First-principles data

formula & symmetry & system & method & remark & result & lab value \\
\hline
ZnSnN$_2$ & R3m & neutral Zn vacancy ($\mathrm{V_{Zn}}$), 28-atom cell, from the pure elements & r²SCAN & - & defect formation energy 4.62 eV & - \\
NaSnSb(10-10) & P6$_3$mc & 14.9 Å film & GGA-PBE & doubtful: it includes the strain energy of another functional's geometry & E$_{surf}$ 0.52 J m-2 & - \\
MoSi2-type Au$_2$Al(1 1 0) & I4/mmm & 4.7 Å film & GGA-PBE & - & work function φ 4.78 eV & - \\
W4Se7Te & Pm & neutral Te-on-Se antisite (site 7 of 7), 24-atom cell, from the pure elements & GGA-PBE & doubtful: it includes the strain energy of another functional's geometry & defect formation energy 1.14 eV & - \\
TiSiC$_2$(11-20) & P6$_3$mc & 4.8 Å film & SevenNet-0 (machine-learned potential) & - & E$_{surf}$ 2.39 J m-2 & - \\
rock salt LaSb & - & - & GGA-PBE & - & heat of formation -1.28 eV/atom & formation enthalpy = -70.8 kcal/mol (NaCl type) \\
GaAl3 & Cmmm & - & GGA-PBE & - & N(E) within ~0.4 eV of E$_F$ 0.395 states/eV per atom & - \\
MgCdSe$_2$ & I-42d & - & GGA-PBEsol & - & heat of formation -0.89 eV/atom & - \\
trigonal ordered InTe$_{0.25}$Se$_{0.25}$S$_{0.5}$ & P3m1 & P substituting for Se, 1 in every 4, with -1.5% equibiaxial strain parallel to (0001) in the ordered crystal's frame & r²SCAN & doubtful: the moment doesn't fit the electron count, so bands are partly filled on this k-mesh & net magnetic moment of the simulation cell (spin only) 0.626 μ_B; highest spin magnetic moment among all atomic sites 0.085 μ_B & - \\
CoNiCu & Imm2 & - & PW91 & - & magnetization M 0.74 μB per atom & - \\
SnGeSeTe & R3m & - & MACE-MPA-0 (machine-learned potential) & - & elastic stiffness coefficient c$_{44}$ 15.93 GPa; Poisson's ratio (Hill) 0.294; speed of sound (longitudinal, polycrystalline) 2.838 km/s; transverse sound velocity v$_t$ of the polycrystalline aggregate 1.534 km/s; elastic Debye temperature θ$_D$ 166.6 K & - \\
Ti5SiN8 & I-4 & neutral Ti vacancy (site 1 of 2), 28-atom cell & r²SCAN & - & computed maximum bandgap in the neighbourhood of the Fermi energy 0.850 eV; computed energy separation between the highest filled and lowest empty states 0.136 eV & - \\
WSTe & P-3m1 & neutral Li interstitial, under -2.25% of biaxial strain in the (0001) plane (on the ordered crystal's own axes), 24-atom cell, from the pure elements & GGA-PBEsol & doubtful: it includes the strain energy of another functional's geometry & defect formation energy -0.86 eV & - \\
Hf$_3$TaTi$_4$Si$_8$ & Pm & neutral interstitial Ta ($\mathrm{Ta_{i}}$), 32-atom cell & RPBE & - & N(E) within ~0.4 eV of E$_F$ 0.418 states/eV per atom & - \\
Sb4Se3S3 & P2/m & - & r2SCAN+rVV10 & - & maximum phonon frequency at Γ (simulation cell) 266.6 cm⁻¹ & - \\
hcp Mn(0001) & P6$_3$/mmc & 12.0 Å film & r²SCAN & doubtful & N(E) within ~0.2 eV of E$_F$ 1.036 states/eV per atom & - \\
Ba$_2$AlAs(0 1 0) & Amm2 & 10.2 Å film & GGA-PBE & - & E$_{surf}$ 0.60 J m-2 & - \\
FeBr$_3$ & R-3 & - & rev-vdW-DF2 & - & highest spin magnetic moment among all atomic sites 3.725 μ_B & ordered moment = 4.9 μB (single crystal, for Fe, 4.8 K, single-crystal neutron diffraction) \\
LiY$_3$S$_3$TeSe & P-6 & - & GGA-PBE & - & computed band gap 1.49 eV & - \\
AuHO$_2$ & Pmn2$_1$ & two-dimensional crystal, 5 layers & HSE06@PBE & - & computed band gap 2.62 eV & - \\
GaSe & - & neutral Ga-on-Se antisite in a sheet, 36-atom cell, Ga-rich & r²SCAN & - & defect formation energy 1.95 eV & - \\
Li$_8$Se$_3$SO$_{16}$ & P1 & - & SevenNet-0 (machine-learned potential) & - & atomic volume 13.3 Å^3/atom & - \\
Ge$_2$SnSiO$_8$ & Pmmm & - & GGA-PBEsol & - & total (electronic + ionic) dielectric constant 15.9 & - \\
NaCl(1 1 0) & - & 11.9 Å film & GGA-PBE & doubtful: it includes the strain energy of another functional's geometry & E$_{surf}$ 0.33 J m-2 & NaCl (Fm-3m): surface energy = 0.3 J/m² (in air, splitting) \\
willemite-II Si$_3$N$_4$ & I-43d & Al-on-Si substitution ($\mathrm{Al_{Si}}$), 1 in 12 & PBE+D3(BJ) & - & computed maximum bandgap in the neighbourhood of the Fermi energy 3.951 eV; computed energy separation between the highest filled and lowest empty states 0.000 eV & undoped Si3N4 (amorphous): band gap = 5.0 eV (approximate value) \\
θ-Al$_2$O$_3$ & C2/m & - & MACE-MPA-0 (machine-learned potential) & - & atomic volume 9.7 Å^3/atom & volume = 9.37 Å³/atom (diffraction) \\
2H-MoTe2 & P63/mmc & sheet, 3 layers & optB88-vdW & - & electron affinity χ 4.08 eV & MoTe2 (P63/mmc): electron affinity = 4.14 eV (film, 5.6 nm, UPS valence edge combined with the Tauc gap) \\
ZrO$_2$ & P4$_2$/nmc & neutral interstitial Zr ($\mathrm{Zr_{i}}$), 48-atom cell, O-rich & PW91 & doubtful: it includes the strain energy of another functional's geometry & defect formation energy 13.92 eV & - \\
CsCl-type MgY & - & - & LDA & - & N(E) within ~0.2 eV of E$_F$ 1.244 states/eV per atom; Fermi-surface average of v$_F$ 3.074 10⁵ m/s & - \\
Ba$_3$TaTi$_2$O$_9$ & P-3m1 & N-on-O substitution ($\mathrm{N_{O}}$) (next to 2 Ti), 1 in 18 & GGA-PBE & - & substitution energy 3.17 eV & - \\
alpha-cristobalite SiO$_2$(0 0 1) & P4$_1$2$_1$2 & 6.9 Å film & HSE06@PBE & - & electron affinity χ 3.80 eV & SiO2 (amorphous): electron affinity = 0.9 eV (300 K, approximate) \\
WO$_2$ & P6$_3$/mmc & - & LDA & - & computed band gap 1.03 eV & - \\